Simulation summary

lithium magnesium mercury antimonide (Li2MgHgSb2) [I-42d, #122]
functional: optB86b-vdW
volume: 24.6 Å³ per atom

silver niobium chloride (AgNbCl6) [R-3, #148]
functional: r2SCAN+rVV10
volume: 23.9 Å³ per atom

strontium silver phosphide (SrAgP) [P63/mmc, #194]
functional: PBE
volume: 23.7 Å³ per atom
measured: volume 23.09 Å³/atom (diffraction)

FrAlSi2O6 [C2221]
functional: r2SCAN
volume: 16.9 Å³ per atom